compound & space group & case & functional & cell volume per atom [Å³/atom] & experimental value \\
\hline
ScYO3 & C2/m, monoclinic & at 12 GPa & DFT-PBE & 11.7 & - \\
SbNbO4 & Cmmm, orthorhombic & at 8 GPa & DFT (LDA) & 12.4 & SbNbO4 (Pna21) at ambient pressure: volume = 13.47 Å³/atom (diffraction) \\
Sb4S3Se3 & Pm, monoclinic & - & r2SCAN+D3(BJ) & 26.0 & - \\
AsPN2Cl4 & Cm, monoclinic & +1.5% uniaxial strain along [010] & PBE+D3(BJ) & 24.2 & - \\
Cd2AsCl & R3m & +1.6% biaxial strain in the (0001) plane & PET-OMAD-S (machine-learned potential) & 29.4 & - \\
AlIn2Sc2N5 & R3m, rhombohedral & - & PET-OMAD-S (machine-learned potential) & 11.1 & - \\
V2TiTaO8 & Cm, monoclinic & -2% biaxial strain in the (001) plane & DFT-PBEsol & 11.7 & - \\
Fe3Sb & Pm-3m, cubic & - & DFT-PBE & 14.1 & - \\
Fe7Cr5Y & Imm2, orthorhombic & - & DFT-PBEsol & 11.9 & - \\
GeSb2SeTe3 & R3m & -1.5% uniaxial strain along [11-20] & optB88-vdW & 31.3 & - \\
GePb2C2Sn & P3m1, trigonal & - & DFT-PBE & 22.6 & - \\
LuCuS2 & P3m1 & - & WC & 18.9 & LuCuS2 (Pnma): volume = 20.06 Å³/atom (diffraction) \\
Ga4PAsSb2 & P3m1 & - & PET-MAD-S 1.6 (machine-learned potential) & 25.1 & - \\
Si & C2/m & - & DFT (r2SCAN) & 21.0 & Si (Fd-3m): volume = 20.02 Å³/atom (diffraction) \\
Pb2TeS & R-3m & - & DFT-PBEsol & 29.2 & - \\
CdZn9 & Amm2 & +0.75% biaxial strain in the (001) plane & DFT (r2SCAN) & 15.1 & - \\